Calculated properties

magnesium metasilicate (MgSiO$_{3}$) (space group #155), under 4 GPa by r²SCAN -> calculated smallest valence-to-conduction band gap at the same k-point 6.534 eV [experiment: MgSiO3 (enstatite, Pbca) at ambient pressure: band gap = 8.8 eV (300 K, normal-incidence specular reflectance)]
AuZnGe (space group #216) by HSE -> electronic DOS in a window of about ±0.2 eV centered on the Fermi energy 0.248 states/eV per atom, mean carrier speed at the Fermi energy 12.42 10⁵ m/s, G$_{VRH}$ 16.89 GPa, Young's modulus E in the Hill approximation 47.75 GPa, elastic stiffness c11 104.7 GPa, elastic stiffness c12 85.51 GPa
ordered Mg$_{0.25}$Zn$_{0.75}$Se$_{0.5}$Te$_{0.5}$ (space group #156) by vdW-DF2 -> minimum optical phonon frequency ω$_{min}$ at the Γ point (imaginary modes negative) 32.76 cm⁻¹
Ga4P3As (space group R3m) by TASK -> calculated band gap E$_{g}$ 2.2 eV [experiment: GaP0.75As0.25 (alloy, F-43m): band gap = 2.12 eV (300 K, indirect, single-crystal epitaxial film, optical measurement)]
Zn$_{3}$Al$_{2}$S$_{5}$Se (space group #146) by r²SCAN -> static relative permittivity 8
Mo$_{2}$Co$_{3}$Ni (space group #187) by GGA-PBEsol (remark: doubtful) -> minimum optical phonon frequency ω$_{min}$ at the Γ point (imaginary modes negative) 75.21 cm⁻¹
ordered Mg$_{0.25}$Cd$_{0.25}$Zn$_{0.5}$Te (space group #156) by GGA-PBEsol (remark: doubtful) -> mean high-frequency relative permittivity 7.961, mean κ$_{lat}$ (T = 300 K) 4.876 W/(m·K), basal-plane (⊥ c) lattice thermal conductivity at T = 300 K 5.375 W/(m·K), lattice thermal conductivity parallel to c (300 K) 3.877 W/(m·K), isotopically pure lattice thermal conductivity κ$_{pure}$ at 300 K, averaged over x, y and z 4.995 W/(m·K), orientationally averaged refractive index in the long-wavelength limit 2.821
RbZnP (space group #129), constrained to the KZnP lattice by r²SCAN -> calculated band gap E$_{g}$ 0.3 eV
magnesium monoxide (MgO) (space group #225) by PET-OMAD-S (machine-learned potential) (remark: without LO-TO splitting) -> highest Γ-point phonon frequency 399 cm⁻¹ [experiment: highest zone-centre phonon = 396 cm⁻¹ (rocksalt, single crystal, 300 K, infrared spectroscopic ellipsometry)]
antimony sesquioxide (Sb$_{2}$O$_{3}$) (space group #114) by HSE -> calculated band gap E$_{g}$ 3.5 eV [experiment: Sb2O3 (senarmontite, Fd-3m): band gap = 4.2 eV]
Ca$_{2}$MgSe$_{3}$ (space group #164) by SCAN+rVV10 -> electron effective mass 0.42 m₀
SrPtP$_{2}$ (space group #10) by optB88-vdW -> average volume per atom 22 Å^3/atom